DFT results

Ta4VW intermetallic in Pmma, orthorhombic; r²SCAN; calculated Eg: 0.0 eV
IrPTe in P21/c, monoclinic; GGA-PBEsol; calculated Eg: 0.7 eV
PbSi in I-4m2, tetragonal; r²SCAN; calculated Eg: 0.0 eV
GaHgSSe in P63mc, hexagonal; HSE06+D3(BJ); calculated Eg: 0.0 eV
scheelite-type O4ScV in I41/a, tetragonal; SCAN+rVV10; calculated Eg: 2.9 eV; vs experimental value: O4ScV (I41/amd): optical gap = 3.49 eV (77 K, lowest band of the luminescence excitation spectrum)
UOs2 intermetallic in Fd-3m, cubic; PBEsol+U; calculated Eg: 0.0 eV
Sr3MoO6 in C2/m; HSE; calculated Eg: 3.6 eV
cesium selenide (CsSe3) in P-1, triclinic, [001] axis strained uniaxially by +1.6%; PBE0; calculated Eg: 2.5 eV
Mn3Al intermetallic in P63/mmc, hexagonal; HSE (remark: not the ground state); calculated Eg: 0.0 eV
AlSbSe in Cm, monoclinic; r²SCAN+rVV10; calculated Eg: 1.3 eV
YbMnSb2 in P4/nmm, spins parallel; r²SCAN (remark: 4f levels left out); calculated Eg: 0.0 eV
Cd3Mg3TeS3Se2 in Cm; revM06; calculated Eg: 3.5 eV
ScPd2Li intermetallic in Fm-3m, cubic, constrained to the ScPd2Pb lattice; HSE; calculated Eg: 0.0 eV
HInO3Se in P-1, triclinic; B1WC; calculated Eg: 3.5 eV
ZrTaCoSi2 in I-4m2; LDA; calculated Eg: 0.0 eV
AlGe3H12N in R3m, rhombohedral; LDA; calculated Eg: 3.8 eV
GeHf2O8Si in P-4m2, tetragonal; GW (G0W0@PBEsol); calculated Eg: 5.0 eV
C7H8O2Te in P-1, triclinic; LDA; calculated Eg: 1.9 eV
As4C5 in R3c, rhombohedral; HSE06+D3(BJ); calculated Eg: 2.7 eV
beryllium nitride (Be3N2) in P63/mmc, hexagonal, -1.5% (0001) biaxial strain; HSE; calculated Eg: 4.6 eV; vs experimental value: Be3N2 (Ia-3): band gap = 3.8 eV (film, ellipsometry)
Ir8S7Te5 in P1, triclinic, -1.2% (001) biaxial strain; HSE; calculated Eg: 0.6 eV
strontium tantalum oxide (Sr2Ta2O7) in C2/m, monoclinic; r²SCAN; calculated Eg: 5.0 eV; vs experimental value: Sr2Ta2O7 (Cmcm): band gap = 4.5 eV
CaGaNO in Pca21, orthorhombic; HSE; calculated Eg: 3.1 eV
bismuth selenide (BiSe2) in Ibam, orthorhombic; r²SCAN; calculated Eg: 0.0 eV
Cl in Pbca, orthorhombic, pressure: 2 GPa; HSE12s; calculated Eg: 3.9 eV
C18H12N2S2 in P-1, at 8 GPa; HSEsol; calculated Eg: 0.0 eV
TiNiCuAl intermetallic in P-3m1, trigonal; HSE; calculated Eg: 0.0 eV
CsNaZnS2 in C2/c, +1.5% uniaxial strain along [100]; SCAN+rVV10; calculated Eg: 3.0 eV
Br6CsI in R-3, rhombohedral; HSE; calculated Eg: 2.6 eV
platinum phosphide (PtP) in R-3m, rhombohedral; SCAN; calculated Eg: 0.0 eV
Cl3FK2V in Immm, orthorhombic, AFM stacking of FM (110) layers; HSE12s; calculated Eg: 4.6 eV
orthorhombic Cl2Pb, +0.75% shear, axes [010] and [100]; GW (G0W0@HSE06); calculated Eg: 5.7 eV; vs experimental value: unstrained Cl2Pb (orthorhombic, Pnma): band gap = 4.86 eV (5 K, from n=1 and n=2 excitons, assumed hydrogenic, exciton series)